DFT results

MoGeSi (space group I4mm) (-0.75% uniaxial strain along [001]) was studied in MACE-MPA-0 (machine-learned potential), where its volume per atom equals 14 Å^3/atom.
Within B3LYP, aluminum antimonide (AlSb) (uniaxial strain ∥ [001]: -3%) is found to have a calculated minimum direct band gap of 2.869 eV. Experiment gives AlSb (F-43m) a smallest direct gap of 2.22 eV (single crystal, 300 K, p-type, electroreflectance).
MgS2 (space group C2/m) was studied in r2SCAN, where its bulk modulus K equals 64 GPa.
scandium aluminum oxide (ScAlO₃) (space group No. 161) was studied in PET-OMat-S (machine-learned potential), where its lowest zone-centre optic mode frequency (negative when imaginary) equals 228.3 cm⁻¹.
Within r2SCAN, MgSb2O6 (space group P-421m) is found to have an E_f of -1.9 eV atom⁻¹. When MgSb2O6 (bystromite (tetragonal), P42/mnm) is measured, the formation enthalpy is -1743 kJ/mol (powder, 298.15 K, high-temperature oxide melt solution calorimetry).
NaSbTe₂ (space group No. 166) (uniaxial strain ∥ [0001]: +3.6%) was studied in PBEsol (remark: without LO-TO splitting), where its highest phonon wavenumber at q = 0 (without LO–TO splitting) equals 166 cm⁻¹.
ordered Ge₀.₅Si₀.₅O₂ (space group No. 65) was studied in r2SCAN, where its calculated band gap E_g equals 3.8 eV.
tin nitride (Sn₃N₄) (space group No. 159) was studied in HSE06@PBE, where its calculated minimum direct band gap equals 1.183 eV. In experiments on Sn3N4 (γ, spinel, Fd-3m), the band gap is 1.55 eV.
GeSb₂S₄ (space group No. 160) (uniaxial strain ∥ [0001]: +1%) was studied in r2SCAN+rVV10 (remark: doubtful: the gap is so narrow that the bands may be inverted), where its harmonic mean of the directional hole effective masses equals 1.460 m0.
Within PBEsol, the Cu-Pt-Mn compound CuPtMn₂ (space group No. 216) (remark: not the ground state) is found to have a volume per atom of 13 Å^3/atom.
Within PBEsol, L12 Au₃Ni (remark: doubtful) is found to have a mean density of states in a window of roughly ±0.2 eV centred on E_F of 0.614 states/eV per atom and a ⟨v_F⟩ of 5.203 10⁵ m/s.
Within LDA, tungsten molybdenum vanadium oxide (WMoV₂O₈) (space group No. 65) is found to have a density ρ of 7.027 g/cm3, an average nearest-neighbour interatomic distance of 1.911 Å, an a of 6.596 Å, a b of 6.723 Å, a length of lattice vector c of 5.432 Å and a mean bond length between the Mo site and its 6 nearest neighbours of 1.988 Å.
h-BN (space group P63/mmc) (-3% biaxial strain in the (0001) plane) was studied in non-SCC DFTB+LJ (tight binding) (remark: doubtful), where its harmonic mean of the directional hole effective masses equals 0.841 m0.
Within PET-OMAD-S (machine-learned potential), Ga4AlAs5 (space group R3m) is found to have a lowest zone-centre optic mode frequency (negative when imaginary) of 41.14 cm⁻¹.
A sheet of MoSSe was studied in PBEsol (remark: without LO-TO splitting), where its highest phonon wavenumber at q = 0 (without LO–TO splitting) equals 442 cm⁻¹.
Within LDA (VWN), the Lu-In-Al compound LuIn₂Al (space group No. 123) (remark: doubtful: the k-mesh, or the interpolation on it, may be too coarse) is found to have a mean density of states in a window of roughly ±0.2 eV centred on E_F of 0.458 states/eV per atom and a ⟨v_F⟩ of 6.436 10⁵ m/s.